Computed values

PET-MAD-S 1.6 (machine-learned potential) gives orthorhombic Rb2PbO3 (Cmc21) (-3% biaxial strain in the (001) plane) a strain-induced change in total energy of 11.31 meV atom⁻¹ and an average in-plane stress (tensile positive) of -3.091 GPa.
PBE gives InAl2 (Cmcm) an average volume per atom of 20.9 Å³/atom.
PBEsol gives CaAl2HfO6 (I-42m) a directional harmonic mean hole mass ⟨1/m_h*⟩⁻¹ of 1.000 m0.
WC gives rhombohedral TaNb2V2N5 (R3m) a DOS within ~0.2 eV of E_F of 0.640 states/eV per atom.
GFN1-xTB (tight binding) gives cubic ordered CuI0.25Cl0.75 (P-43m) a lowest optical-branch frequency at the BZ center (negative for an imaginary mode) of 62.93 cm-1.
PBEsol gives tetragonal Sr2HfFeO6 (P4/mmm) a formation energy per atom of -2.76 eV atom⁻¹.
As measured, TaCr2 (P63/mmc) has a volume of 14.11 Å³/atom (diffraction). PBEsol gives C14 TaCr2 an average volume per atom of 13.5 Å³/atom.
HSEsol predicts that a sheet of SnO (+1.2% uniaxial strain along a shortest lattice vector) has a calculated band gap E_g of 3.88 eV.
PBE gives rhombohedral PtCu4Al2 (R3m) a formation energy per atom of -0.07 eV atom⁻¹.
HSE06@PBE predicts that rhombohedral PbCdSe2 (R3m) has a calculated smallest valence-to-conduction band gap at the same k-point of 2.245 eV.
r²SCAN predicts that a sheet of GaTe has an ionization potential (IP) of 5.52 eV.
PBE gives Ga4NP3 (P-4m2) (remark: without LO-TO splitting) a highest-frequency Γ mode without LO–TO splitting of 455 cm-1.
GFN1-xTB (tight binding) gives elemental ruthenium (Ru) (+2% biaxial strain in the (0001) plane) (remark: without LO-TO splitting) a highest-frequency Γ mode without LO–TO splitting of 201 cm-1.
r²SCAN gives monoclinic Nb6C5 (remark: doubtful: it includes the strain energy of another functional's geometry) a formation energy per atom of -0.75 eV atom⁻¹.
When Mg0.5Zn0.5O (alloy) is measured, the band gap is 4.5 eV (film, metastable solid solution). HSE06@PBE predicts that MgZnO2 (P-4m2) has a calculated band gap E_g of 3.60 eV.
PBE gives hexagonal CoPtSSe (P-6m2) (remark: not the ground state) a degree of spin polarisation around E_F of -18.15 %.
PBEsol predicts that Eu2PtAu (Fm-3m) (+1.2% biaxial strain in the (001) plane) (remark: doubtful) has a DOS within ~0.2 eV of E_F of 1.594 states/eV per atom and a degree of spin polarisation around E_F of 70.77 %.
PBEsol predicts that tetragonal ordered Na0.5Li0.5H (P4/mmm) (-2% biaxial strain in the (001) plane) has a calculated band gap E_g of 3.38 eV.
PBE+U gives orthorhombic Ag2MnFeO3 (P212121) a magnetic moment of 0.14 μ_B/atom.
PBEsol gives pyrite platinum diphosphide (+3% biaxial strain in the (001) plane) (remark: doubtful) a directional harmonic mean hole mass ⟨1/m_h*⟩⁻¹ of 0.228 m0.
PBEsol gives monoclinic ordered GeSe0.5Te0.5 (Cm) (Cm order with 56% unlike pairs) an average volume per atom of 24.0 Å³/atom.
PBE+D3 gives monoclinic In3Ga5TeSe7 (Cm) a calculated band gap E_g of 0.44 eV.
PET-OMAD-S+D3(BJ) (machine-learned potential) gives monoclinic ordered Ge1.5Si1.5N4 (Pm) (-1.5% uniaxial strain along [100]) an average volume per atom of 11.2 Å³/atom.
As measured, Se (P3121) has a volume of 27.10 Å³/atom (diffraction). optB88-vdW predicts that trigonal Se (P3121) (remark: doubtful: it relaxed to a cell whose proportions differ from the given one's by over 8%) has an average volume per atom of 26.7 Å³/atom.